DFT results

crystal & space group & case & theory & result & experiment \\
\hline
(10-17)-oriented Al2 Ca1 Sb2 surface & R-3m, No. 166 & - & r2SCAN+rVV10 & surface energy per unit area 0.7 J/m2 & - \\
Al1 Ge2 N4 & I-42d, No. 122 & - & r²SCAN & V/N 11 A^3/atom & - \\
B2 Be1 O14 Si3 Sr4 & P1, No. 1 & - & r²SCAN & mass density 4.03 g/cm^3; energy relative to the most stable decomposition products 68 meV per atom; crystal binding energy relative to isolated atoms 6.30 eV/atom & - \\
SrPb4Te5 & R-3m & - & r2SCAN+rVV10 & shear modulus 26 GPa; modulus of elasticity 65 GPa & - \\
Cu1 F6 Tl1 & R-3, No. 148 & - & r2SCAN+U & calculated direct band gap 2.27 eV & - \\
MgCd3Se4 & P-43m & - & derived from AMSET without the carriers' screening of phonons (r2SCAN's bands fitted to HSE06's, with spin-orbit coupling), and from the phonons' Boltzmann equation (r2SCAN+rVV10) & figure of merit zT at 600 K and optimal hole doping, with κl scaled from its 300 K value 0.21 & - \\
B2 In1 Mo1 O6 & R-3, No. 148 & - & r2SCAN+U & ΔHf -2.4 eV/atom & - \\
YTiTaO6 (yttrium titanium tantalate) & Pna2_1, No. 33 & - & r²SCAN & ΔHf -3.5 eV/atom & - \\
MgWO4 (magnesium tungstate) & C2/m, No. 12 & - & r2SCAN+U & bulk elastic modulus 94 GPa & MgWO4 (wolframite, P2/c): bulk modulus 160 GPa (powder, high-pressure x-ray diffraction) \\
V5NiSi2 & P-4m2 & - & PBEsol & mass density 6.28 g/cm^3; energy relative to the most stable decomposition products 34 meV per atom; DOS(EF) 1.29 per eV per atom & - \\
ThCoBi & F-43m & - & r²SCAN & magnetic moment per atom 0.0 μB/atom & - \\
Pb3 Sc1 & Pm-3m, No. 221 & - & r²SCAN & calculated bandgap energy 0.0 eV & - \\
ScMnCo4Al2 & I41/amd & - & r²SCAN & V/N 12 A^3/atom & - \\
MgNiSi & Pnma & - & r²SCAN & shear modulus 61 GPa; modulus of elasticity 156 GPa & - \\
Hg1 Te2 Zn1 & R3m, No. 160 & temperature: 300 & derived from AMSET without the carriers' screening of phonons (r2SCAN's bands fitted to HSE06's, with spin-orbit coupling), and from the phonons' Boltzmann equation (r2SCAN) & figure of merit zT at 600 K and optimal hole doping, with κl scaled from its 300 K value 0.49 & - \\
B3 K1 S5 & C2, No. 5 & gap: HSE06, wavelength: 589, thickness: 500 & an independent-particle absorption spectrum (r2SCAN, shifted to HSE06's gap) & calculated blueshift of the optical absorption onset from the electronic band gap 0.09 eV; RI at 589 nm 2.19; birefringence Δn at 589 nm 0.501 & - \\
Cs2 Cu1 S1 Te3 V1 & P-1, No. 2 & - & r²SCAN & magnetic moment per atom 0.0 μB/atom & - \\
Cr1 N4 V3 & P-6m2, No. 187 & - & r²SCAN & V/N 8 A^3/atom & - \\
(10-10)-oriented Nb8 Zr1 surface & R-3, No. 148 & - & r²SCAN & surface energy per unit area 2.1 J/m2 & - \\
O4 Sb1 Sc1 & Cmmm, No. 65 & - & r²SCAN & V/N 12 A^3/atom & - \\
Ac2O3 (actinium oxide) & Cmcm, No. 63 & - & r²SCAN & V/N 18 A^3/atom & Ac2O3 (P-3m1): volume 18.16 Å³/atom (diffraction) \\
InAlSb2 & I-42d & - & r2SCAN+rVV10 & mass density 5.05 g/cm^3; energy relative to the most stable decomposition products -2 meV per atom; crystal binding energy relative to isolated atoms 3.22 eV/atom & - \\
Ga1 Li1 O3 Zn1 & P2_1, No. 4 & - & G₀W₀@r2SCAN & fast impact-ionisation onset E_onset (electrons, G0W0) 12.3 eV; one-shot GW band gap adopted for the impact-ionization rate calculation 4.93 eV; hole energy at the onset of rapid impact ionization from G₀W₀ 12.5 eV; G0W0 electron lifetime at 15 eV above the CBM 3.50 fs & - \\
Ca2 Na7 Pd1 & P4/nmm, No. 129 & - & r2SCAN, for the best-conducting or the mean polarisation & Epl of the lowest plasmon mode (best-conducting or average polarization) 4.81 eV & - \\